DFT results

| Formula | Symmetry | Case | Functional | Remark | Result | experiment |
|---|---|---|---|---|---|---|
| Ba2CuScO4 | P4/mmm | (210) surface | r2SCAN+rVV10 | - | γ_surf 1.18 J/m^2 | - |
| LaFeB | P4/nmm | - | r2SCAN+rVV10 | - | max. atomic moment 1.84 Bohr magnetons; magnetic polarization J 0.00 T; absolute value of the spin polarization at EF 0.00 %; FM stabilisation energy against the most favourable competing order -16 meV per magnetic atom | - |
| In2GeI8 | C2/m | - | r2SCAN+rVV10 | - | shear modulus 6 GPa; modulus of elasticity in tension 15 GPa | - |
| C15 PrNi2 | - | - | r²SCAN | - | mean atomic volume 16.2 Å³ per atom | volume = 16.01 Å³/atom (diffraction) |
| SrCu2Al3 | P6/mmm | - | r2SCAN+rVV10 | - | E_form -0.32 eV per atom | - |
| Y2ScN3 | P-3m1, no. 164 | - | G0W0 from r2SCAN | - | calculated Eg^G₀W₀ 1.07 eV | - |
| LiBiS2 | R-3m | - | r²SCAN | - | electronic part of the relative permittivity at the r²SCAN level 8.77 | - |
| magnesium germanium phosphide (MgGeP2) | I-42d, no. 122 | - | HSE06+D3 | - | mean atomic volume 21.2 Å³ per atom | - |
| CeGa4 | Imma, no. 74 | - | r²SCAN | - | net spin moment 0.00 μB/atom | - |
| RaV4O10 | P-1, no. 2 | - | r2SCAN+U | - | calculated minimum direct band gap 1.23 eV | - |
| zircon scandium vanadate | - | gap: G0W0, wavelength: 589, thickness: 500 | r²SCAN | - | calculated Kane parameter Ep for the transition across the lowest direct bandgap 0.00 eV | - |
| Sc3ZrN3 | I-43m | interstitial Se | r²SCAN | with one N atom pushed out of its site | ΔV on adding one Se atom 16.6 Å3 | - |
| PtHf12Sn3O32 | C2, no. 5 | - | r²SCAN | - | E_form -3.20 eV per atom | - |
| half-Heusler hafnium nickel tin | - | (100) surface plane, non-spin-polarized | r2SCAN+rVV10 | - | γ_surf 2.33 J/m^2 | - |
| SrCaYBiO6 | P21 | - | G0W0 from r2SCAN (with r2SCAN's spin-orbit coupling added) | - | smallest direct bandgap in single-shot GW (G₀W₀) with spin–orbit effects 4.60 eV; calculated difference between the direct and fundamental band gaps (G0W0+SOC) 0.15 eV | - |
| barium metaniobate (BaNb2O6) | Pmma, no. 51 | - | r²SCAN | - | calculated density 5.48 g/cm^3; formation energy ΔEcp relative to the most competing phases 36 meV/atom; crystal binding energy relative to isolated atoms 6.61 eV per atom | BaNb2O6 (orthorhombic): density = 5.44 g/cm³ (298 K) |
| LaCuTeS | P21/c, no. 14 | neutral point defect V_{Cu}, Cu-rich | r²SCAN | - | formation enthalpy 0.31 eV | - |
| BaMo3Te3 | P63/m | - | r²SCAN | - | calculated density 7.22 g/cm^3; formation energy ΔEcp relative to the most competing phases 70 meV/atom; crystal binding energy relative to isolated atoms 4.40 eV per atom | - |
| AgCd2AlTe4 | I-42m, no. 121 | - | r2SCAN+rVV10, averaged at 300 K | - | average hole effective mass 0.70 m_0 | - |
| Hf3CN2 | Immm, no. 71 | - | r²SCAN | - | elongation of the Wulff shape 1.01; particle flatness (Wulff model) 1.02; weighted surface energy of the Wulff shape 1.81 J/m^2; nanoparticle formation energy (size 5 nm) -1.486 eV per atom; degree of sphericity of the equilibrium crystal habit 0.82 | - |
| Ga2SeS | R3m, no. 160 | - | r2SCAN+rVV10 | - | net spin moment 0.00 μB/atom | - |
| Ca3Ag2Al7 | R-3m, no. 166 | (01-12) surface plane | r²SCAN | - | γ_surf 0.98 J/m^2 | - |
| BiNiSe | P213 | - | r2SCAN+rVV10 | the magnetic order is undecided | max. atomic moment 0.12 Bohr magnetons; magnetic polarization J 0.02 T; absolute value of the spin polarization at EF 31 %; FM stabilisation energy against the most favourable competing order 0.0 meV per magnetic atom | - |
| cadmium diarsenide (CdAs2) | P21/c, no. 14 | (010) surface plane | r2SCAN+rVV10 | - | γ_surf 0.58 J/m^2 | - |
| MnInO3 | P63/mmc | - | r²SCAN | - | calculated minimum direct band gap 0.91 eV | - |
| PbBiO(AsO4) | C2/m, no. 12 | - | HSE | - | calculated minimum direct band gap 3.79 eV; calculated electronic band gap Eg with SOC included 3.52 eV | - |
| IrZn3 | Pm-3m | - | r²SCAN | - | net spin moment 0.00 μB/atom | - |
| Sc2MoO6 | P42/mnm | - | the study of doping limits (r2SCAN, against HSE06's band edges) | - | n-type doping limit (E_CBM − EF) 0.04 eV; lowest Fermi level attainable by p-type doping, referenced to the VBM 1.80 eV | - |
| Al9As8N | P1, no. 1 | - | r²SCAN | - | E_form -0.63 eV per atom | - |
| Ruddlesden-Popper Ba2ZrO4 | I4/mmm | - | r2SCAN+rVV10 | - | mean atomic volume 16.8 Å³ per atom | volume = 17.16 Å³/atom (diffraction) |
| Zn2AlO2N | Cmc21, no. 36 | - | an optimally tuned hybrid (PBE-based) | - | tuned amount of Fock exchange in the short range 28.1 %; spread of the WF selected for tuning 1.35 Å² | - |
| Sc2TeSe | R-3m, no. 166 | (10-14) surface plane | r²SCAN | - | Ead (intact H2, r2SCAN) -0.17 eV | - |